Simulation summary

[SevenNet-l3i5 (machine-learned potential)] AlTaO₄ (aluminium tantalate) (space group Cmmm): volume = 10.6 Å3/atom [experimental value: AlTaO4 (C2/m): volume 11.73 Å³/atom (diffraction)]
[PBEsol] MoS₂ (molybdenum(IV) sulfide), 2D sheet, in-plane strain: -2.4%, biaxial: calculated band gap = 1.81 eV
[HSE06@PBE] SiO2 (space group Pccn): calculated band gap = 7.49 eV [experimental value: SiO2 (phase not stated): band gap 8.8 eV]
[LDA] ordered CaMg₁.₇₅Zn₀.₂₅ (space group Amm2): electronic density of states near the Fermi level (within about 0.4 eV) = 0.648 states/eV per atom
[r²SCAN] ordered SnS₀.₅Te₀.₂₅Se₀.₂₅ (space group Pm): electron band mass = 0.38 m_e
[PBEsol] ZnSc₂SiO₆ (space group P2₁/c): shortest bond length from O to its first coordination sphere = 1.770 Å, longest O–neighbour distance in the first coordination sphere = 1.815 Å
[GFN1-xTB (tight binding)] ordered Sn₀.₂Si₀.₃Ge₀.₅ (space group I4̄m2), (100) in-plane biaxial strain of +1.5%: total energy per atom referenced to zero strain = 4.381 meV per atom, average in-plane normal stress (+ tensile, − compressive) = 1.844 GPa
[r²SCAN] CrWP₂Cl₂ (space group P6̄m2): electronic density of states near the Fermi level (within about 0.2 eV) = 0.795 states/eV per atom
[PBE] SrSnO3 (space group Imma), +0.75% biaxial strain in the (001) plane: volume = 13.8 Å3/atom [experimental value: unstrained SrSnO3 (Pnma): volume 13.13 Å³/atom (diffraction)]
[PBEsol] ordered Hf₀.₅Ti₀.₅O₂ (space group P2₁/c), uniaxial strain ε = +2% along [100] (remark: without LO-TO splitting): ω_max(Γ) = 787 cm^-1
[r²SCAN] WTaSSe₃ (space group P3m1) (remark: doubtful: it includes the strain energy of another functional's geometry): heat of formation = -0.80 eV atom⁻¹
[vdW-DF2] WMo2S6 (space group Cm), +3% biaxial strain in the (001) plane: directional harmonic mean hole mass ⟨1/mh*⟩⁻¹ = 0.803 m_e
[SevenNet-l3i5 (machine-learned potential)] Heusler Pd₂LiGe: bulk modulus B = 124 GPa
[LDA] Ni (space group Fm-3m): elastic modulus C12 = 212.8 GPa, elastic modulus C44 = 158.5 GPa, largest local magnetic moment (spin contribution) = 0.655 μB, Hill-averaged Poisson ratio = 0.308, longitudinal sound speed in the polycrystalline material = 6.528 km s⁻¹, isotropic aggregate VS = 3.440 km s⁻¹ [experimental value: C12 143.2 GPa (single crystal, 303 K, rectangular parallelepiped resonance), C44 118.5 GPa (298 K), ordered moment 0.6 μB (fcc, for Ni, 0 K, neutron diffraction), Poisson's ratio 0.3 (fcc, 298 K), longitudinal speed of sound 5.79 km/s (polycrystal), transverse speed of sound 3 km/s (approximate)]
[PBE] YGdO₂ (space group R3m), ε_biax = +2% in the (0001) plane, all other strains zero: avg. NN distance rNN = 2.310 Å, shortest bond length from Gd to its first coordination sphere = 2.368 Å, longest Gd–neighbour distance in the first coordination sphere = 2.400 Å
[PBEsol] Ge₂PbC₃, 2D sheet, in-plane strain: +4.8%, biaxial: avg. NN distance rNN = 1.985 Å, thickness d from the bottommost to the topmost atom = 7.488 Å, shortest bond length from C to its first coordination sphere = 1.854 Å, longest C–neighbour distance in the first coordination sphere = 1.994 Å
[PBE] cubic BAs (space group F-43m): volume = 14.0 Å3/atom [experimental value: volume 13.63 Å³/atom (diffraction)]
[PBEsol] Pt3PdGe2Si2 (space group Pm), +1% biaxial strain in the (001) plane: length of lattice vector a = 5.756 Å, b-axis lattice constant = 3.631 Å, unit cell dimension c = 5.958 Å, density = 11.91 g/cm3, avg. NN distance rNN = 2.457 Å, shortest bond length from Ge to its first coordination sphere = 2.492 Å
[r²SCAN] ordered PbS₀.₅Se₀.₅ (space group P3m1): lowest q = 0 optical phonon frequency ν_opt (minus sign if imaginary) = 29.49 cm^-1
[PBE+D3(BJ)] MoNbSe₃S (space group P3m1): heat of formation = -0.84 eV atom⁻¹
[PBEsol] NiPdTi₂Si₄ (space group Pm): heat of formation = -0.51 eV atom⁻¹
[PBE] BaSrZrTiO6 (space group Pmmm), -1.6% uniaxial strain along [010]: total energy per atom referenced to zero strain = 2.844 meV per atom, applied uniaxial stress (σ > 0 for tension) = -3.977 GPa
[RPBE] AgTa (space group Cmmm): heat of formation = 0.37 eV atom⁻¹
[LDA] GaInO₃ II, +3% strain along the [0001] axis, no transverse cell relaxation: calculated direct band gap = 1.507 eV [experimental value: unstrained GaInO3 (β-Ga2O3 type, C2/m): band gap 3.3 eV (approximate)]